Computed values

With AM05+U, we obtain for K2SrH2Br2 (P4/mmm, no. 123) (at the lattice parameters of K2CaH2Br2) a hole effective mass (harmonic mean over directions) of 0.995 m_0.
With DFT-r2SCAN, we obtain for ordered MgGe0.5Si0.5N2 (Pc, no. 7) (+4.5% [100]/[010] shear strain) a hole effective mass (harmonic mean over directions) of 1.700 m_0, an E(ε) − E(0) of 6.030 meV per atom and a shear stress σs of 3.839 GPa.
With LAK, we obtain for ordered Hf0.25Zr0.75O2 (Pmmm, no. 47) a hole effective mass (harmonic mean over directions) of 1.966 m_0.
With DFT (LDA), we obtain for ordered In0.25Al0.75P (Pm, no. 6) (at a pressure of 0.5 GPa) a hole effective mass (harmonic mean over directions) of 0.351 m_0.
Calculations on LuNbO4 (Cmmm, no. 65) with PW91 yield a hole effective mass (harmonic mean over directions) of 3.442 m_0.
With DFT-PBE, we obtain for monoclinic ZrO2 (ε_biax = +1% in the (001) plane) (remark: doubtful) a hole effective mass (harmonic mean over directions) of 2.401 m_0.
Calculations on GeSi2O6 (C2, no. 5) (ε_biax = +1% in the (001) plane) with DFT-r2SCAN (remark: doubtful) yield a hole effective mass (harmonic mean over directions) of 3.266 m_0.
Calculations on KLaZr2O6 (I-42m) with DFT-PBE yield a hole effective mass (harmonic mean over directions) of 1.299 m_0.
With DFT-PBE, we obtain for ordered Rb0.5Li0.5PbCl3 (P4/mmm, no. 123) (at a pressure of 3 GPa) a hole effective mass (harmonic mean over directions) of 0.208 m_0.
Calculations on GaAl5Sb3As3 (P3m1, no. 156) with DFT-r2SCAN (remark: doubtful: the gap is so narrow that the bands may be inverted) yield a hole effective mass (harmonic mean over directions) of 0.218 m_0.
Calculations on InGaAlAs3 (P3m1) with revPBE+D3(BJ) yield a hole effective mass (harmonic mean over directions) of 0.084 m_0.
With RPBE, we obtain for Rb3Au3Sb2 (R-3m, no. 166) (-2.25% axial strain in the [0001] direction) a hole effective mass (harmonic mean over directions) of 0.502 m_0.
Calculations on Sr2MgWO6 (Fm-3m) (at 2 GPa) with DFT-PBEsol yield a hole effective mass (harmonic mean over directions) of 1.289 m_0.
With rev-vdW-DF2, we obtain for ZrBr4 (P2/c, no. 13) (ε_biax = +1.5% in the (001) plane) (remark: doubtful) a hole effective mass (harmonic mean over directions) of 1.151 m_0.
With DFT-PBEsol, we obtain for rhombohedral Ba2BiTaO6 (ε_biax = -1.6% in the (0001) plane) a hole effective mass (harmonic mean over directions) of 0.399 m_0 and a mean in-plane stress (negative in compression) of -3.636 GPa.
Calculations on TiPtS4 (P2/m, no. 10) with PBE+D3(BJ) (remark: doubtful: the gap is so narrow that the bands may be inverted) yield a hole effective mass (harmonic mean over directions) of 0.443 m_0.
Calculations on beta-Ge3N4 (P6_3/m, no. 176) with MS2 (remark: doubtful) yield a hole effective mass (harmonic mean over directions) of 4.787 m_0.
Calculations on Cs2ScTlCl6 (Fm-3m, no. 225) (under biaxial strain of +1.6% in the (001) plane, other dimensions fixed) with DFT-PBEsol yield a hole effective mass (harmonic mean over directions) of 0.682 m_0, an E(ε) − E(0) of 2.359 meV per atom and a mean in-plane stress (negative in compression) of 0.797 GPa.
Calculations on In2ScAlN4 (Cm) (+1% uniaxial strain along [100]) with r2SCAN+rVV10 yield a hole effective mass (harmonic mean over directions) of 1.466 m_0, an E(ε) − E(0) of 0.703 meV per atom and a stress along the uniaxial loading direction (positive for tension) of 1.748 GPa.
Calculations on InCrO3 (Pna2_1, no. 33) (ε_biax = +0.8% in the (100) plane) with PW91 yield a hole effective mass (harmonic mean over directions) of 2.337 m_0 and a highest spin moment of any atom of 2.774 μ_B. In experiments on InCrO3 (Pnma), the ordered moment is 2.5 μB (for Cr, at 1.5 K, by neutron diffraction, on a polycrystal).
Calculations on Sn2BiTaO6 (Pmm2, no. 25) with TPSS (remark: doubtful) yield a hole effective mass (harmonic mean over directions) of 0.744 m_0.
Calculations on Na2CdSe2 (Ibam, no. 72) (at the lattice parameters of Na2ZnSe2) with DFT (LDA) yield a hole effective mass (harmonic mean over directions) of 0.385 m_0.
With DFT-PBEsol, we obtain for ScBN2 (Pmn21) a hole effective mass (harmonic mean over directions) of 0.455 m_0.
With rev-vdW-DF2, we obtain for WMo3Te8 (Imm2) (+2% biaxial strain in the (010) plane) a hole effective mass (harmonic mean over directions) of 1.251 m_0, an E(ε) − E(0) of 8.996 meV per atom and a mean in-plane stress (negative in compression) of 2.833 GPa.
With revPBE, we obtain for O3-NaCoO2 a hole effective mass (harmonic mean over directions) of 4.591 m_0.
Calculations on KCuO (P4/mmm, no. 123) with DFT (LDA) (remark: doubtful) yield a hole effective mass (harmonic mean over directions) of 1.621 m_0.
With DFT (LDA), we obtain for ordered In0.25Ga0.375Al0.375N (Pm, no. 6) (under biaxial strain of +1% in the (100) plane, other dimensions fixed) a hole effective mass (harmonic mean over directions) of 0.521 m_0.
With rev-vdW-DF2, we obtain for alpha-PbO (P4/nmm) (remark: doubtful) a hole effective mass (harmonic mean over directions) of 2.911 m_0.
Calculations on Hg2HfSe4 (I-4, no. 82) with DFT (LDA) yield a hole effective mass (harmonic mean over directions) of 0.869 m_0.
Calculations on ScCu2AlO4 (C2/m) with DFT-PBEsol (remark: doubtful) yield a hole effective mass (harmonic mean over directions) of 5.744 m_0.
With DFT-r2SCAN, we obtain for ordered Zr0.5Hf0.5O2 (I-4m2, no. 119) (ε_biax = -1.5% in the (001) plane) (remark: doubtful) a hole effective mass (harmonic mean over directions) of 1.293 m_0.
With GFN1-xTB (tight binding), we obtain for alpha-Si3N4 (under biaxial strain of -3% in the (0001) plane, other dimensions fixed) (remark: doubtful) a hole effective mass (harmonic mean over directions) of 2.605 m_0.